DFT results

When C6H2B2Cl2O4 (P-1, triclinic) (P = 2 GPa) is calculated with HSE06+D3, the V/N is 12 Å³ per atom. When C6H2B2Cl2O4 (P-1) at ambient pressure is measured, the volume is 13.04 Å³/atom (100 K, diffraction).

When Ag3AuS2 (R32) is calculated with LDA, the V/N is 22 Å³ per atom. In the lab, Ag3AuS2 (P4132) shows a volume of 19.13 Å³/atom (diffraction).